Calculated properties

formula & space group & case & functional & remark & result & experiment \\
\hline
Al$_2$Ga$_3$P$_2$Sb$_3$ & #119 & +3% shear strain between [110] and [001] & PBEsol & - & E$_{strain}$ 3.105 meV atom⁻¹; shear stress 1.319 GPa & - \\
CsCl$_3$ & #166 & - & r2SCAN & - & softest optical mode frequency at q = 0 (negative if unstable) 34.50 cm^-1 & - \\
GaCoRhTi & #119 & - & r2SCAN & - & calculated band gap 0.00 eV & - \\
BaZrN2 & P4/nmm & - & PET-OMAD-S (machine-learned potential) & - & mean atomic volume 17.9 A^3/atom & - \\
LuAgS2 & I41md & at 1.5 GPa & SCAN & - & calculated smallest direct gap 2.529 eV & - \\
U2PtC2 & I4/mmm & - & HSE06 & doubtful & E$_f$ -0.72 eV atom⁻¹ & - \\
Pb$_2$SnSr$_3$Ba$_3$Ge$_3$ & #5 & - & rev-vdW-DF2 & - & E$_f$ -0.61 eV atom⁻¹ & - \\
ZnV$_4$C$_2$As & #187 & - & PBEsol & - & electronic density of states near the Fermi level (within about 0.2 eV) 0.527 states/eV per atom & - \\
Zr$_3$GeP & #63 & - & PET-OMAD-S (machine-learned potential) & - & softest optical mode frequency at q = 0 (negative if unstable) 81.42 cm^-1 & - \\
Zn$_3$Sc$_2$Hf & #123 & - & PBEsol & - & bulk modulus B$_0$ 96 GPa & - \\
C$_3$H$_6$NSb & #15 & - & HSE06+D3(BJ) & - & mean atomic volume 11.6 A^3/atom & volume 12.48 Å³/atom (173 K, diffraction) \\
TaAsS & P4/nmm & - & HSE06 & - & calculated band gap 0.00 eV & - \\